C16H6AuCuF10N2 (P1)
functional: r2SCAN+rVV10
volume per atom: 11.2 Å3/atom
observed: volume 12.25 Å³/atom (173 K, diffraction)